Calculated properties

When Fe4Ni5Zn (space group Pmmm) is calculated with r2SCAN, the shear elastic modulus is 83 GPa and the modulus of elasticity in tension is 216 GPa.
We ran r2SCAN+rVV10 on the defect chalcopyrite ZnIn2Se4(100) surface and found that its surface formation energy is 0.62 J m-2.
When chalcopyrite ZnSiP2 (space group I-42d) is calculated with r2SCAN, the V/N is 18.9 Å^3/atom.
When GdRhIn2 (space group Cmcm) is calculated with r2SCAN, with independent particles, the 248 nm k value of the film is 2.21 and the n (film, λ = 248 nm) is 1.78.
When vysotskite (PdS) (space group P42/m) is calculated with r2SCAN, the r2SCAN-BTE κl ∥ a at 300 K is 24.29 W/(m·K), the component of the lattice thermal conductivity tensor along b at 300 K (DFT-r2SCAN, BTE) is 24.29 W/(m·K), the κph ∥ c (300 K, BTE, r2SCAN) is 18.49 W/(m·K), the r2SCAN BTE mean free path Λ50 at 50% thermal conductivity accumulation at 300 K is 149.5 nm, the isotopically pure average lattice thermal conductivity at 300 K (r2SCAN, BTE) is 24.67 W/(m·K) and the Γ_4ph/Γ_total of heat-carrying phonons at 300 K (r2SCAN, BTE) is 12.4 %.
We ran HSE06 on La3BiO6 (space group R-3) and found that its theoretical minimum direct band gap is 3.97 eV, its ρ_calc is 6.66 g/cm^3 and its decomposition energy (negative if stable) is 59 meV atom⁻¹.
We ran r2SCAN on orthorhombic CsCu5S3 and found that its V/N is 18.7 Å^3/atom. Measurements on CsCu5S3 (Pmma) find a volume of 18.95 Å³/atom (diffraction).
We ran r2SCAN+rVV10 on ZnIn3AsSe4 (space group P1) and found that its ρ_calc is 5.42 g/cm^3, its decomposition energy (negative if stable) is 6 meV atom⁻¹ and its energy of cohesion is 3.26 eV per atom.
We ran r2SCAN on Ni6Zn2C (space group P4/mmm) (remark: the magnetic order is undecided) and found that its highest magnetic moment on any atom is 0.22 μB, its saturation magnetization is 0.00 T, its Fermi-level spin polarization magnitude is 0.00 % and its energetic preference for ferromagnetism over the lowest-lying alternative ordering is -3 meV per magnetic atom.
We ran r2SCAN on LiY4Al3 (space group Im-3m) and found that its imaginary part of the interband dielectric function averaged over 800–2500 nm is 14.3, its average C_abs/V of a small sphere in water (λ = 700–1350 nm) is 3.9 μm² per μm³ and its average C_abs/V of a small sphere in water (λ = 400–700 nm) is 15.1 μm² per μm³.
We ran r2SCAN+rVV10 on Pd5InSe (space group P4/mmm) and found that its a-axis plasma frequency is 3.30 eV, its ħω_p,b is 3.30 eV, its plasma frequency for light polarized along c is 3.63 eV and its highest Drude plasma frequency along any direction is 3.63 eV.
We ran HSE06 on BiRhTe (space group P213) and found that its theoretical band gap is 0.39 eV.
We ran r2SCAN+rVV10 on LiSr4CuO4(CO3)2 (space group I-42m) and found that its V/N is 12.2 Å^3/atom.
When Sc4SbS2 (space group Cmcm) is calculated with r2SCAN+rVV10, the K0 is 94 GPa.
We ran HSE06+D3 on CdBe4Te5 (space group I-4m2) and found that its magnetization M is 0.00 μ_B/atom.
When Li2ZrO3 (space group C2/m) is calculated with r2SCAN, the ρ_calc is 4.12 g/cm^3, the decomposition energy (negative if stable) is 34 meV atom⁻¹ and the energy of cohesion is 5.82 eV per atom. In experiments on Li2ZrO3 (C2/c), the density is 4.15 g/cm³.
When MnTeO3 (space group Pnma) is calculated with Boltzmann equation in r2SCAN+U, the proportion of κ_lat due to intermode phonon tunnelling at 300 K (Boltzmann transport, r²SCAN+U) is 18.94 % and the mean relative phonon linewidth at 300 K (BTE, r2SCAN+U) is 4.33 %.
We ran r2SCAN on LaCoSi3 (space group I4mm) and found that its shear elastic modulus is 76 GPa and its modulus of elasticity in tension is 188 GPa.
When Sr2ZnSbP (space group Cmc21) is calculated with r2SCAN+rVV10, the magnetization M is 0.00 μ_B/atom.
We ran HSE06 on ordered Mg0.2Zn0.8Te (space group P3m1) and found that its theoretical minimum direct band gap is 2.23 eV and its theoretical SOC-corrected band gap is 1.92 eV.
When Cd2SnGeP4 (space group I-4) is calculated with r2SCAN, the maximum directional lattice thermal conductivity at 300 K from the Boltzmann transport equation with r2SCAN is 13.96 W/(m·K).
We ran r2SCAN on Ni2BiS (space group Pmma) and found that its formation energy per atom is -0.24 eV per atom.
We ran HSE06 on Cd8Te7S (space group P-42m) and found that its theoretical SOC-corrected band gap is 1.23 eV.
When Sc5O2 (space group C2/c) is calculated with r2SCAN, the formation energy per atom is -1.79 eV per atom.
We ran r2SCAN on the gamma-CuBr(331) surface (remark: may be polar) and found that its surface formation energy is 0.14 J m-2.
When the Ca2PbO4(010) surface (space group Pbam) is calculated with r2SCAN+rVV10, the surface formation energy is 1.41 J m-2.
We ran Boltzmann equation in r2SCAN+rVV10 on HgZn2Se3 (space group Cc) and found that its proportion of κL due to wave-like phonon tunnelling at 300 K (Boltzmann equation, r2SCAN) is 9.87 % and its mean relative phonon linewidth at 300 K (BTE, r2SCAN) is 3.39 %.
We ran HSE06 on Mg2AsN3 (space group Cmc21) and found that its theoretical band gap is 4.10 eV.
When η-W3Fe3N is calculated with Meep, on r2SCAN, the dense L/S contrast of the mask is 92.8 % and the mask's best-focus shift between two pitches is 7.9 nm.
We ran DD-RSH-CAM with spin-orbit coupling on InSiTe3 (space group R-3) and found that its offset of the lowest direct gap above the band gap calculated with DD-RSH-CAM is 0.13 eV.
When NaPbF3 (space group Pna21) is calculated with r2SCAN, the ρ_calc is 6.24 g/cm^3 and the energy of cohesion is 4.00 eV per atom.
We ran r2SCAN+rVV10 on sulvanite-type Cu3TaSe4 and found that its frequency of the lowest Γ-point optical mode is 74 1/cm, its highest zone-centre vibrational frequency including the LO shift is 285 1/cm and its dielectric factor 1/ε∞ − 1/ε0 in the Fröhlich coupling is 0.0053.